{"formula": "AsGa3O12P2", "sg": "C2, no. 5", "xc": "r²SCAN", "remark": "without LO-TO splitting", "ω_max(Γ) [1/cm]": 1184}
{"formula": "MgCu2-type SrAl2", "sg": "Fd-3m", "xc": "r²SCAN", "remark": "without LO-TO splitting", "ω_max(Γ) [1/cm]": 289}
{"formula": "Cd2Se3Sn", "sg": "P-3m1, no. 164", "xc": "SevenNet-0 (machine-learned potential)", "remark": "without LO-TO splitting", "ω_max(Γ) [1/cm]": 169}
{"formula": "GaAlN2", "sg": "P-6m2", "xc": "PET-OMAD-S (machine-learned potential)", "remark": "without LO-TO splitting", "ω_max(Γ) [1/cm]": 662}
{"formula": "Mg3SeTe2", "sg": "C2/m, no. 12", "xc": "PET-MAD-S 1.6 (machine-learned potential)", "remark": "without LO-TO splitting", "ω_max(Γ) [1/cm]": 301}
{"formula": "CsZnF3", "sg": "Pm-3m", "xc": "LDA", "remark": "without LO-TO splitting", "ω_max(Γ) [1/cm]": 333}
{"formula": "InTe", "sg": "P63/mmc", "xc": "PBEsol+D3", "remark": "without LO-TO splitting", "ω_max(Γ) [1/cm]": 211}
{"formula": "Cl3Ge2N3Zn2", "sg": "R3, no. 146", "xc": "PET-OMAD-S (machine-learned potential)", "remark": "without LO-TO splitting", "ω_max(Γ) [1/cm]": 713}
{"formula": "AgGaO2", "sg": "I-42d", "xc": "MACE-MPA-0 (machine-learned potential)", "remark": "without LO-TO splitting", "ω_max(Γ) [1/cm]": 670, "experiment": "AgGaO2 (3-layer polytype, R-3m): highest zone-centre phonon = 674 cm⁻¹ (powder, Raman)"}
{"formula": "C (carbon)", "case": "free-standing 2D crystal, biaxial in-plane strain ε = +1.2%", "xc": "LDA", "remark": "without LO-TO splitting", "ω_max(Γ) [1/cm]": 1555}
{"formula": "tetragonal perovskite lead titanate", "case": "under uniaxial strain of -2.25% in the [001] direction, other dimensions fixed", "xc": "GGA-PBE", "remark": "without LO-TO splitting", "ω_max(Γ) [1/cm]": 738, "experiment": "unstrained PbTiO3 (tetragonal perovskite, P4mm): highest zone-centre phonon = 626.8 cm⁻¹ (ceramic, 300 K, unpolarised Raman)"}
{"formula": "fluorite-type magnesium fluoride", "xc": "GGA-PBE", "remark": "without LO-TO splitting", "ω_max(Γ) [1/cm]": 381, "experiment": "MgF2 (P42/mnm): highest zone-centre phonon = 515 cm⁻¹ (polarized Raman scattering at room temperature)"}